Calculated properties

| compound | symmetry | system | lab value | theory | remark | result |
|---|---|---|---|---|---|---|
| Sr2ZnSi3 | Cm | - | - | HSE06 | - | calculated electronic band gap 0.00 eV |
| InAl7As5Bi3 | R3m | - | - | HSE06 | - | calculated electronic band gap 0.43 eV |
| KLi2Bi | Pmmn | - | - | r2SCAN | - | E_f -0.61 eV atom⁻¹ |
| wolframite-type MgMoO4 | - | under 2 GPa pressure | - | PBEsol | without LO-TO splitting | highest optical phonon frequency at Γ 894 cm-1 |
| ordered Zn0.5Cd0.25Hg0.25S0.75Se0.25 | Pm | ε_biax = -1.2% in the (001) plane | - | HSE06 | - | calculated direct band gap 1.533 eV; elastic strain energy 2.115 meV per atom; average in-plane normal stress (+ tensile, − compressive) -1.210 GPa |
| Na2AcYS4 | P2/m | - | - | LDA+SOC | doubtful: it includes the strain energy of another functional's geometry | E_f -1.90 eV atom⁻¹ |
| Hf2Ta2CN3 | P3m1 | - | - | optB88-vdW | - | E_f -1.38 eV atom⁻¹ |
| ordered SrRu2Si1.5Ge0.5 | Amm2 | - | - | PBEsol | without LO-TO splitting | highest optical phonon frequency at Γ 410 cm-1 |
| orthorhombic MgSiN2 | Pna21 | +0.8% biaxial strain in the (001) plane | - | r2SCAN | - | min. optical phonon freq. at Γ (imag. as negative) 226.6 cm-1; one-third of the trace of the high-frequency dielectric tensor 4.088; static refractive index n(0) averaged over directions 2.022 |
| NiO2 | P63mc | ε_biax = +1.5% in the (0001) plane | - | rVV10 | doubtful: it relaxed to a cell whose proportions differ from the given one's by over 8% | min. optical phonon freq. at Γ (imag. as negative) 37.77 cm-1 |
| LiPdP | F-43m | constrained to the CuPdP lattice | - | PBEsol | - | intrinsic resistivity at 300 K 14.6 μΩ·cm |
| ordered Hf1.5Ti0.5Sn | Fmm2 | - | - | OFR2 | - | density of electronic states g(E) within roughly 0.2 eV on either side of the Fermi level 0.401 states/eV per atom |
| Al2SiSe | I-42d | - | - | PET-OMAD-S (machine-learned potential) | - | min. optical phonon freq. at Γ (imag. as negative) 88.73 cm-1; average lattice thermal conductivity at room temperature 15.86 W/(m K); κ_lat ⊥ c at room temperature 16.54 W/(m K); κph ∥ c at room temperature 14.50 W/(m K); lattice thermal conductivity (κxx + κyy + κzz)/3 at room temperature with one isotope per element 16.39 W/(m K) |
| CsNbO3 | P4mm | constrained to the TlNbO3 lattice | - | evGW0+BSE | - | binding energy E_bind of the lowest momentum-direct exciton 0.596 eV; n(589 nm) with excitonic effects 2.084 |
| ScAs3Te6 | R3m | - | - | rVV10 | - | elastic stiffness c13 25.43 GPa; elastic stiffness c33 48.85 GPa; elastic stiffness c44 24.54 GPa; ν_VRH 0.257 |
| Mg2Cu3Sb | R-3m | - | - | r2SCAN+D3(BJ)-ATM | - | E_f -0.08 eV atom⁻¹ |
| ZnN6 | C2 | - | - | HSE06 | - | average volume per atom 15.1 Å3/atom |
| Mg4GaSn | P4/mmm | - | - | PBEsol | - | basal-plane ρλ 17.90 10⁻¹⁶ Ω m²; ρλ figure of merit for c-axis transport 18.40 10⁻¹⁶ Ω m²; ν_VRH 0.239; isotropic aggregate VP 4.915 km/s; polycrystalline transverse sound velocity 2.877 km/s; Debye temperature from elastic constants 329.6 K |
| PtNi7 | Fm-3m | - | - | PBEsol+SOC | - | density of electronic states g(E) within roughly 0.2 eV on either side of the Fermi level 1.615 states/eV per atom; max. atomic spin moment ms 0.754 Bohr magnetons; maximum absolute site-resolved orbital moment m_orb 0.083 Bohr magnetons |
| Cu2CdSiSe3Te | Cm | - | - | PBEsol | - | polycrystalline transverse sound velocity 2.086 km/s; Debye temperature from elastic constants 244.3 K |
| Mo2Ge | I4/mmm | - | - | r2SCAN | - | intrinsic resistivity at 300 K 42.7 μΩ·cm |
| RbCl2F | P4/mmm | -0.5% uniaxial strain along [100] | - | HSE06 | - | average volume per atom 27.8 Å3/atom |
| Ir2PdGe3 | P4/mmm | - | - | HSE06 | doubtful: it includes the strain energy of another functional's geometry | E_f -0.13 eV atom⁻¹ |
| TaNbC2 | R3m | - | - | PBEsol+DMFT | - | maximum PM-phase persistent d-shell moment 0.060 Bohr magnetons; largest instantaneous d-shell magnetic moment 1.659 Bohr magnetons; quasiparticle mass enhancement 1.035 |
| SrAgPdGe2 | I-4m2 | - | - | PET-MAD-S 1.6 (machine-learned potential) | - | average volume per atom 20.4 Å3/atom |
| Y4Au3Zn | P4/mmm | - | - | PET-MAD-S 1.6 (machine-learned potential) | - | E_f -0.79 eV atom⁻¹ |
| In3Cr2NiO6 | C2/m | - | - | r2SCAN+rVV10 | not the ground state | average volume per atom 12.4 Å3/atom |
| A15 V3Ir | Pm-3n | +1.2% biaxial strain in the (111) plane | - | HSE06 | - | density of electronic states g(E) within roughly 0.2 eV on either side of the Fermi level 0.346 states/eV per atom; elastic strain energy 5.437 meV per atom; average in-plane normal stress (+ tensile, − compressive) 5.393 GPa |
| CaAg | Cmcm | - | volume = 27.22 Å³/atom (diffraction) | PBEsol | - | average volume per atom 25.9 Å3/atom |
| HfZr2S6 | R-3 | - | - | HSE06+D3 | - | calculated electronic band gap 1.84 eV |
| SrYPt2Zn | F222 | - | - | PET-MAD-S 1.6 (machine-learned potential) | - | maximum phonon frequency at Γ (simulation cell) 210.7 cm-1 |
| CuAu2Ag6Sn3 | C2/m | - | - | SOGGA | - | E_f -0.06 eV atom⁻¹ |